Calculated properties

vdW-DF2 run on CaB4O7 (space group P21/c) finished: lattice constant a = 7.924 Å, lattice constant b = 10.012 Å, lattice constant c = 14.651 Å, cell angle β = 121.17 degrees
PBE0 run on Fe4O5 (space group Cmcm) finished: lattice constant a = 2.863 Å, lattice constant b = 9.851 Å, lattice constant c = 12.615 Å; vs experiment: a = 2.893, b = 9.807, c = 12.583 Å (X-ray powder diffraction, on the paper's own axes)
RPBE run on RhSb₃ (rhodium triantimonide) (space group Im3̄) finished: lattice constant a = 9.440 Å; vs experiment: a = 9.232 Å (skutterudite, 298 K)
rVV10 run on Ni₃B (trinickel boride) (space group Pnma) finished: lattice constant a = 5.205 Å, lattice constant b = 6.668 Å, lattice constant c = 4.422 Å; vs experiment: a = 5.227, b = 6.613, c = 4.39 Å (powder XRD, on the paper's own axes)
r2SCAN+D3 run on Cs₂CuCl₄ (cesium tetrachlorocuprate(II)) (space group Pnma) finished: lattice constant a = 9.725 Å, lattice constant b = 7.536 Å, lattice constant c = 12.252 Å; vs experiment: a = 9.65, b = 7.48, c = 12.26 Å (orthorhombic, single crystal, 0.3 K, Pnma setting, diffraction, on the paper's own axes)
vdW-DF3-opt2 run on monoclinic potassium hexafluoroyttrate finished: lattice constant a = 6.273 Å, lattice constant b = 6.566 Å, lattice constant c = 10.782 Å, cell angle β = 124.10 degrees; vs experiment: a = 6.338, b = 6.543 Å (single crystal, single-crystal X-ray diffraction, on the paper's own axes)
HSEsol run on CuSiO₃·H₂O (space group R3̄) finished: lattice constant a = 14.493 Å, lattice constant c = 7.684 Å; vs experiment: a = 14.61, c = 7.8 Å (dioptase (phenacite type), 298 K, X-ray diffraction)
HSEsol run on FeAl2O4 (space group Fd-3m) finished: lattice constant a = 8.084 Å; vs experiment: a = 8.157 Å (spinel, 8% Fe on B site, X-ray diffraction)
LDA run on hcp Mg (space group P63/mmc) finished: lattice constant a = 3.132 Å, lattice constant c = 5.087 Å; vs experiment: a = 3.209, c = 5.211 Å (hcp, powder, 300 K, X-ray diffraction)
PBEsol run on orthoferrite SmFeO3 (space group Pnma) finished: lattice constant a = 5.631 Å, lattice constant b = 7.608 Å, lattice constant c = 5.312 Å; vs experiment: a = 5.595, b = 7.707, c = 5.399 Å (powder XRD, on the paper's own axes)
SCAN run on TaMn2 (space group P63/mmc) finished: lattice constant a = 4.925 Å, lattice constant c = 7.923 Å; vs experiment: a = 4.852, c = 7.911 Å (MgZn2 type (C14))
vdW-DF-cx run on ReB₄ (rhenium tetraboride) (space group P6₃/mmc) finished: lattice constant a = 2.928 Å, lattice constant c = 10.825 Å; vs experiment: a = 2.93, c = 10.815 Å (hexagonal, puckered boron layers linked by B2 dumbbells, 300 K, synchrotron powder XRD)